MoSeTe [P3m1], two-dimensional structure, 2L / PBE+D3(BJ) / cleavage energy: 0.62 J m-2
CoNi$_3$GeSi$_3$ [Imm2] / MACE-MPA-0 (machine-learned potential) / average volume per atom: 11.9 Å^3/atom
FePt2Hg [P4/mmm], (110) surface, 8.1 Å film / DFT-LDA / magnetic moment per atom: 0.92 Bohr magnetons per atom
HfSiC2 [P3m1], (11-20) surface, 6.7 Å film / WC (remark: doubtful: it includes the strain energy of another functional's geometry) / surface energy per unit area: 1.70 J m-2
orthorhombic calcium titanate(001), 8.0 Å thick film / r2SCAN meta-GGA / CBM depth below vacuum: 3.69 eV
trirutile MgBi$_2$O$_6$(100), 9.7 Å thick film / r2SCAN0 / calculated direct band gap: 2.781 eV; vs lab value: MgBi2O6 (P42/mnm): band gap 1.8 eV (approximate, n-type conducting)
Mo$_2$SSe$_2$Te [P3m1], neutral Se-on-Te antisite defect (Se$_\text{Te}$), calculated in a cell of 24 atoms / PBE+D3(BJ) / mean radial displacement of the defect's first coordination shell (positive outward): -0.030 Å / max. displacement of host atoms: 0.031 Å
MgZnO2 [P3m1], Sb substituting for Mg, under -1% of biaxial strain in the (0001) plane, 11.1% Sb / DFT (PBE) / cell length a: 3.267 Å / lattice parameter c: 5.400 Å / average nearest-neighbor distance at the 4-coordinate dopant site: 2.186 Å / volumetric strain based on volume per atom: 2.673 %
potassium phosphide [P6$_3$/mmc] / DFT (PBE) / average volume per atom: 36.2 Å^3/atom
B1 hafnium nitride(001), 13.6 Å thick film / r2SCAN+SOC / DOS near E$_F$ (about ±0.2 eV): 0.266 states/eV per atom
wurtzite GaN [P63mc], S substituting for N, under -0.75% of biaxial strain in the (0001) plane, 1 in 18 / DFT (PBEsol) / cell length a: 3.159 Å / lattice parameter c: 5.330 Å / average nearest-neighbor distance at the 4-coordinate dopant site: 2.255 Å / volumetric strain based on volume per atom: 2.373 %
CaTa2O6 [P42/mnm] / PET-OMAD-S+D3(BJ) (machine-learned potential) / average volume per atom: 12.3 Å^3/atom; vs lab value: CaTa2O6 (Pnma): volume 12.41 Å³/atom (diffraction)
Na$_3$BP$_2$ [P2$_1$/c] / MS2 (remark: doubtful: it includes the strain energy of another functional's geometry) / E$_{form}$: -0.37 eV per atom
calcite-type gallium borate [R$\bar{3}$c] / DFT (PBE) / cell length a: 4.628 Å / lattice parameter c: 14.43 Å; vs lab value: a = 4.566, c = 14.176 Å (100 K, diffraction)
MnGa, (101) slab, t$_{film}$ ≈ 9 Å, surface ∥ parent {111}_cubic, outermost Ga → Hg / DFT (PBEsol) / vacuum work function: 4.66 eV
TaSi3C4 [Cm], neutral Si vacancy (site 3 of 3), 24-atom cell, from the pure elements / r2SCAN meta-GGA (remark: doubtful: a label or description may not fit the structure that was computed) / formation energy: 0.52 eV
ZrAs2S6 [P42/m] / DFT (PBEsol) / electron effective mass m*: 0.68 m0
Al$_3$PAsSb [P3m1], substitutional S on the P site (S$_\text{P}$), 1/4 substitution / PBE0 / calculated max. energy gap near E$_F$: 0.593 eV / calculated energy separation between the highest filled and lowest empty states: 0.000 eV
Ge$_3$SnSi$_2$N$_8$ [Pm] / PET-MAD-S 1.6 (machine-learned potential) / average volume per atom: 12.3 Å^3/atom
In$_3$GaAl$_4$P$_6$As$_2$ [Cm] / HSE06 hybrid DFT (remark: doubtful: it includes the strain energy of another functional's geometry) / ΔH$_{mix}$ relative to Ga$_2$Al$_2$P$_3$As (Amm2) and In$_2$Al$_2$P$_3$As (Amm2): 7.888 meV atom⁻¹
Ta2NbN3 [P-62c] / DFT (PBE) / DOS near E$_F$ (about ±0.4 eV): 0.118 states/eV per atom
LaNiSnH$_2$(11$\bar{2}$0) [P6$_3$/mmc], 4.4 Å thick film / r2SCAN meta-GGA / DOS near E$_F$ (about ±0.2 eV): 0.596 states/eV per atom
Na$_6$CuAgO$_4$ [R$\bar{3}$] / DFT (PBE) (remark: doubtful: the cell and its end members may not have kept one structure) / ΔH$_{mix}$ relative to Na$_3$CuO$_2$ (R$\bar{3}$c) and Na$_3$AgO$_2$ (R$\bar{3}$c): 3.182 meV atom⁻¹
Zn$_3$SeTe$_2$ [P3m1] / DFT (PBE) / calculated band-gap energy: 0.59 eV
MnP2O6 [P-31m] / DFT (PBEsol) / largest local spin magnetic moment μ$_{spin}$: 4.534 μ_B
NiCu [C2/m] / CHGNet 0.3.0 (machine-learned potential) / average volume per atom: 11.2 Å^3/atom
BiSbTe3 [R3m], sheet, 1 layer / PBE+D3(BJ) / cleavage energy: 0.46 J m-2
Au [Im-3m], (001) surface, 8.3 Å film / DFT (PBE) / DOS near E$_F$ (about ±0.2 eV): 0.319 states/eV per atom
low cristobalite (silica), (001) face, 10.6 Å thick film / r2SCAN meta-GGA / CBM depth below vacuum: 3.94 eV; vs lab value: SiO2 (amorphous): electron affinity 0.9 eV (300 K, approximate)
Co2GeSi [P21], (100) surface, 9.1 Å film / CHGNet 0.3.0 (machine-learned potential) / surface energy per unit area: 0.74 J m-2
ordered Sn$_{0.6}$Si$_{0.35}$Ge$_{0.05}$ [Pm] / r2SCAN meta-GGA / average volume per atom: 28.8 Å^3/atom
SbGaSe2Te [C2/m], sheet, 1 layer / DFT-LDA / vacuum work function: 5.54 eV